HSE06 hybrid DFT gives Ba2AuInO5 (P4/mmm) a calculated least direct gap of 1.93 eV.

PET-MAD, harmonic (on a structure that the potential relaxed and DFT didn't) predicts that CaTa₃H₆ (P4̄m2) (element: H) has a lowest optical phonon at Γ (negative if imaginary) by a learned potential of 69 cm⁻¹, a highest phonon at Γ without the LO shift by a learned potential of 1399 cm⁻¹, a lowest phonon among the waves that double the cell (negative if imaginary) by a learned potential of 25 cm⁻¹, a most imaginary phonon (negative, or 0 if there is none) by a learned potential of 0 cm⁻¹, a top of the phonon spectrum by a learned potential of 1599 cm⁻¹ and a mean phonon frequency by a learned potential of 815 cm⁻¹.

As measured, CuSbS2 (Pnma) has a volume of 20.70 Å³/atom (diffraction). r2SCAN meta-GGA predicts that CuSbS₂ (Cmc2₁) has a volume of 22 Å³ per atom.

rev-vdW-DF2 gives RbAsS₂ (Cc) a calculated band gap of 1.9 eV.